| Crystal | Space group | Method | Remark | Calculated band-gap energy [eV] | measured |
|---|---|---|---|---|---|
| ordered LuI0.5Br2.5 | P4_322, #95 | HSE06 | - | 4.38 | - |
| Ag3TaSe2S2 | Pmn21 | HSE06 | - | 2.14 | - |
| lithium calcium orthophosphate (LiCaPO4) | P31c, #159 | PBE0 | - | 7.81 | - |
| trigonal trimagnesium dibismuthide | - | HSE06 | without spin-orbit coupling | 0.24 | Mg3Bi2 (amorphous): optical gap = 0.15 eV (film, possibly lowered by composition fluctuations, optical measurements) |
| TlBaTiTaO6 | R3m | r2SCANh | - | 2.15 | - |
| BiScS3 | Pnma, #62 | HSE06 | - | 2.40 | - |
| GeSiHI | P3m1, #156 | HSE06 | - | 1.40 | - |
| BiHgSbS4 | C2/m, #12 | DD-r2SCANH with spin-orbit coupling | - | 1.58 | - |
| Lu2O2(O2) | P21/c | r2SCAN | - | 4.54 | - |
| RbPrSe4 | I4/mcm, #140 | HSE06 | 4f levels left out | 1.37 | - |
| ZnGaAlGeAs4 | I-4, #82 | r2SCAN | - | 0.86 | - |
| MgHf(BO3)2 | R-3, #148 | HSE06 | - | 6.80 | - |
| CaTa2N4 | C2/m, #12 | HSE06 | - | 2.18 | - |
| Rb2MgGeO4 | Pca21 | HSE06 | - | 5.26 | - |
| ZnAl2SnN4 | I-42m, #121 | DD-r2SCANH with spin-orbit coupling | - | 3.41 | - |
| PdPt2S3 | Pmmm, #47 | HSE06 | - | 1.21 | - |
| distrontium stannate (Sr2SnO4) | Pbam, #55 | r2SCAN | - | 3.08 | Sr2SnO4 (Cmce): optical gap = 4.6 eV (roughly, at an unstated temperature, by optical absorption) |
| AgCuHgZnBr6 | C2, #5 | r2SCANh | - | 1.81 | - |
| beta-silver monoiodide | - | HSE06 | - | 2.53 | band gap = 2.8 eV (wurtzite, 300 K) |
| K11In(PO4)4 | P1, #1 | HSE06 | - | 4.97 | - |
| ordered WSe0.8S1.2 | R3m, #160 | HSE06 | - | 1.27 | - |
| SbB3O6 | P2_13, #198 | HSE06 | - | 6.37 | - |
| BeGa2O4 | Pnma, #62 | HSE06 | - | 4.93 | - |
| Ag2MgSnTe4 | I-42m | r2SCAN | - | 0.40 | - |